Computed values

[WC] MgLa2Y (space group P4mm): theoretical bandgap energy = 0.0 eV
[PBEsol+DMFT] Ni5SnSb (space group P4/mmm), on the lattice of Pt5SnSb: long-time d-shell moment in the paramagnet (maximum over sites) = 0.212 μ_B, max. instantaneous d moment = 1.016 μ_B, quasiparticle mass enhancement 1/Z = 1.892
[r²SCAN] MgHg3S2Se2 (space group R3m) (remark: without LO-TO splitting): top zone-centre optical mode = 298 cm^-1
[HSE06] Cr2Co (space group Fd-3m), -1.5% biaxial strain in the (111) plane, other dimensions held (remark: doubtful: the average over energy may be far from the value at the Fermi level itself, and can even change the other way): electronic density of states near the Fermi level (within about 0.2 eV) = 0.470 states/eV per atom
[GFN1-xTB (tight binding)] RuNi3Si8 (space group Pm-3m): bulk modulus = 110 GPa
[PBEsol] ordered In2Se2.5S0.5 (space group Pm): E_f = -0.5 eV per atom
[PBEsol] Pb2ZnSeS2 (space group C2/c) (remark: without LO-TO splitting): top zone-centre optical mode = 300 cm^-1
[EAM (force field)] Ti3WAl4 (space group C2/m): shear modulus (VRH average) = 25.12 GPa, aggregate Young's modulus Y (VRH) = 69.33 GPa, Hill-averaged Poisson ratio = 0.380, aggregate compressional wave velocity V_P = 4.999 km s⁻¹, aggregate shear-wave velocity V_S = 2.197 km s⁻¹, θ_D from elastic constants = 285.2 K
[LDA] NbZn2Al3 (space group P4/mmm): electronic density of states near the Fermi level (within about 0.2 eV) = 0.335 states/eV per atom
[r²SCAN] LaAgMg3In2 (space group P-4m2): E_f = -0.3 eV per atom
[HSE06] In3Al3P5Bi (space group Cm): volume per atom = 25 Å^3/atom
[r²SCAN] GaIn4As5 (space group Cm): volume per atom = 27 Å^3/atom
[AM05] MnAgZnIn (space group P4mm), -1.5% uniaxial strain along [110]: electronic density of states near the Fermi level (within about 0.2 eV) = 0.520 states/eV per atom, mean Fermi speed = 4.092 10⁵ m/s, largest single-site spin moment (m_max) = 2.967 μ_B, stress along the uniaxial loading direction (positive for tension) = -1.167 GPa
[SevenNet-l3i5 (machine-learned potential)] In5N4P (space group R3m): volume per atom = 18 Å^3/atom
[PBEsol] Pb3HgS4 (space group P4/mmm) (remark: without LO-TO splitting): top zone-centre optical mode = 261 cm^-1
[PBEsol] Zr5Nb3Pd2 (space group Amm2): volume per atom = 19 Å^3/atom
[AM05] NaBeP (space group P-6m2) (remark: without LO-TO splitting): top zone-centre optical mode = 657 cm^-1
[PBEsol] CrCu3TeSe3 (space group R3m): electronic density of states near the Fermi level (within about 0.4 eV) = 0.353 states/eV per atom, spin polarization around the Fermi energy = 88.74 %, shear modulus (VRH average) = 18.14 GPa, aggregate Young's modulus Y (VRH) = 46.87 GPa, highest Γ-point phonon frequency of the simulation cell = 321.7 cm^-1, largest single-site spin moment (m_max) = 1.296 μ_B
[B3LYP] Ga3PAsSb (space group Cm): theoretical bandgap energy = 1.4 eV
[SevenNet-l3i5 (machine-learned potential)] CsK2ScP2O8 (space group P-3m1) (remark: without LO-TO splitting): top zone-centre optical mode = 1101 cm^-1
[PET-OMat-S (machine-learned potential)] Ag2CdGeS2Te2 (space group Fmm2) (remark: without LO-TO splitting): top zone-centre optical mode = 299 cm^-1
[PBEsol] Mg3ZnSe4 (space group R-3m): E_f = -1.0 eV per atom
[r²SCAN] Co4HfTiSi4 (space group Cmmm): density ρ = 7.436 g/cc, average nearest-neighbor distance = 2.333 Å, lattice constant a = 5.183 Å, b-axis lattice constant = 9.549 Å, unit-cell parameter c = 5.184 Å, average nearest-neighbor distance at the 16-coordinate Ti site = 2.922 Å
[r2SCAN+SOC] CsTlAg2Br3Cl (space group P1): hole effective mass m_h* harmonically averaged over directions = 0.899 m_0
[PBEsol] PdLiIn2 (space group Fm-3m): lowest zone-center optical phonon frequency (negative if imaginary) = 123.6 cm^-1
[BEEF-vdW] GaAl3N3As (space group P3m1): E_f = -0.6 eV per atom
[PBEsol] Cu2GaAlTe4 (space group I-4): theoretical bandgap energy = 0.7 eV; vs measured: Cu2GaAlTe4 (alloy, I-42d): band gap 1.45 eV (nanostructure)
[PBEsol] β-HfMo2O8 (space group C2/c), +2% biaxial strain in the (001) plane: E(ε) − E(0) = 5.921 meV/atom, avg. in-plane stress (+ = tension) = 3.547 GPa
[WC] CaPd2Al (space group Pmmn) (remark: doubtful: it includes the strain energy of another functional's geometry): E_f = -0.8 eV per atom
[r²SCAN] VB2 (space group R-3m), -1.6% uniaxial strain along [0001]: electronic density of states near the Fermi level (within about 0.2 eV) = 0.177 states/eV per atom, E(ε) − E(0) = 4.115 meV/atom, stress along the uniaxial loading direction (positive for tension) = -10.11 GPa
[PBEsol] Zr2GeSnO8 (space group I-4) (remark: doubtful: the cell is unstable against strain in DFT): C11 = 221.7 GPa, C12 = 331.9 GPa, C13 = 120.8 GPa, C33 = 311.2 GPa, C44 = 6.88 GPa
[TASK] Ba2GeSe4 (space group Ama2) (remark: doubtful): hole effective mass m_h* harmonically averaged over directions = 0.734 m_0